Simulation summary

C16 Zr2Ni [I4/mcm]
functional: r2SCAN+rVV10
mean density of states in a window of roughly ±0.4 eV centred on EF: 1.029 states/eV per atom

tetragonal BiSi2TaO8(100) surface [I-4m2], 3.4 Å film
functional: PBE
calculated electronic band gap: 1.75 eV

orthorhombic LaSO [Cmce]
functional: HSE06+D3(BJ)
calculated electronic band gap: 2.55 eV
expt.: optical gap = 2.56 eV (the onset of absorption within the sulphur pairs, at an unstated temperature, by diffuse reflectance, on a powder)

rhombohedral Ru2CoNiAl4 intermetallic [R-3m], Mo at the Ru position, 1 in 8
functional: PBEsol
mean density of states in a window of roughly ±0.4 eV centred on EF: 0.384 states/eV per atom

orthorhombic indium gallium sulfide InGaS2(100) surface [Pmn21], 3.8 Å film
functional: PBEsol
surface energy per unit area: 0.26 J/m2

monoclinic Nb2Br5Cl3 [Cm]
functional: PBE+D3(BJ)
cell volume per atom: 27.3 Å³/atom

wurtzite ZnS [P63mc], (11-20) surface, 9.5 Å film
functional: HSE06@PBE
calculated electronic band gap: 3.85 eV
expt.: bulk ZnS (2H, P63mc): band gap = 3.91 eV (2 K, gap at Gamma)

W2Mo3C5 [P-6m2], neutral C vacancy (site 1 of 3), 40-atom cell, from the pure elements
functional: PET-OMat-S (machine-learned potential)
ΔEf: 2.46 eV